Calculations on cubic Fe8Mn3Si5 (space group No. 221) with DFT (r2SCAN) yield a formation energy of -0.21 eV atom⁻¹. With DD-r²SCANH, we obtain for monoclinic Mg2CaF6 (space group No. 12) a computed electronic band gap of 13.46 eV. With hybrid DFT (HSE06), we obtain for monoclinic GaAgSeS (space group No. 9) a computed lowest direct bandgap of 1.85 eV. In experiments on GaAgSeS (alloy, I-42d), the band gap is 2.33 eV (nanostructure, UV-vis absorption edge extrapolation). Calculations on BiScO4 (space group Cmmm) with DFT (r2SCAN) yield a D_calc of 6.83 g/cm³, an energy above the convex hull of competing phases of 24 meV atom⁻¹ and a cohesive energy of the solid of 5.06 eV atom⁻¹.